DFT results

compound; space group; system; method; remark; theoretical energy gap [eV]; measured
W2MoGe3Si3; Cm; (010) surface, 9.3 Å film; rev-vdW-DF2; -; 0.00; -
ZrAgZnC2; I-4m2; (100) surface, 4.1 Å film; r2SCAN+D3(BJ)-ATM; -; 0.00; -
(1 1 0)-oriented tetragonal TiWRh2 surface; P4/mmm; film 9.8 angstroms in thickness; rev-vdW-DF2; -; 0.00; -
Ge5C; I-4m2; (100) surface, 7.5 Å film, hydrogen-capped; PBEsol; -; 0.00; -
(11-20)-oriented rhombohedral Li2TaNbO6 surface; R-3; film 5.2 angstroms in thickness; WC; -; 3.52; -
BP; P63/mmc; sheet, 5 layers; PBE; doubtful: the gap is so narrow that the bands may be crossed or inverted; 0.07; bulk BP (F-43m): band gap = 2.0 eV (298 K)
RbYCdAs2; Cmc21; (010) surface, 15.0 Å film; PBEsol; -; 0.38; -
(1 1 0)-oriented cubic ordered Cs0.25Rb0.75 surface; Fm-3m; film 4.0 angstroms in thickness; revPBE; -; 0.00; -
trigonal BaPb2Ti3O9; P3m1; -; HSE03; -; 3.62; -
hexagonal diamond Sn; P63/mmc; (0001) surface, 11.6 Å film, hydrogen-capped; PBE; -; 0.00; bulk Sn (α, Fd-3m): band gap = 0.0 eV (0 K)
(11-20)-oriented rhombohedral ordered ZnSe0.2Te0.8 surface; R3m; film 4.2 angstroms in thickness; PBEsol; -; 2.40; -
wurtzite ZnS; P63mc; (10-10) surface, 13.1 Å film; PBEsol; -; 2.22; bulk ZnS (2H, P63mc): band gap = 3.91 eV (2 K, gap at Gamma)
(11-20)-oriented rhombohedral SrPtZnGa surface; R3m; film 6.5 angstroms in thickness; r2SCAN+SOC; -; 0.00; -
1T-hafnium diselenide; -; -; LDA; doubtful: the gap is so narrow that the bands may be crossed or inverted; 0.12; band gap = 1.13 eV (1T octahedral layered)
rhombohedral GeBi2Te4; R-3m; freestanding sheet, 1 ML; rVV10; -; 0.97; bulk GeBi2Te4 (R-3m): band gap = 0.2 eV (0 K)
wurtzite aluminum phosphide; -; -; PBE0@PBE; -; 3.34; AlP (F-43m): band gap = 2.45 eV (300 K, indirect absorption edge)
(1 0 0)-oriented monoclinic W2MoSi6 surface; C2/m; film 11.8 angstroms in thickness; PBE; -; 0.00; -
(1 1 1)-oriented Cu3Au-type ZrIr3 surface; -; film 11.5 angstroms in thickness; r2SCAN; -; 0.00; -
trigonal SrCa2F6; P-3m1; -; r2SCAN; -; 7.74; -
B4 magnesium oxide; -; -; HSE06; -; 5.15; MgO (phase not stated): band gap = 7.8 eV (bulk value, approximate)
monoclinic zinc tungstate (ZnWO4); C2/c; freestanding sheet, 1 ML; optB86b-vdW; -; 3.54; -
wurtzite ZnSe; P63mc; (10-10) surface, 10.3 Å film; LDA; -; 1.68; bulk ZnSe (wurtzite, P63mc): band gap = 2.8 eV (300 K, direct)
(1 1 0)-oriented BC8 silicon surface; -; 7.1 Å thick hydrogen-passivated film; RPBE; -; 1.15; bulk Si (BC8, Ia-3): band gap = 0.03 eV (direct)
CdHgS2; Pmn21; (100) surface, 12.7 Å film; HSE06@PBE; -; 1.92; -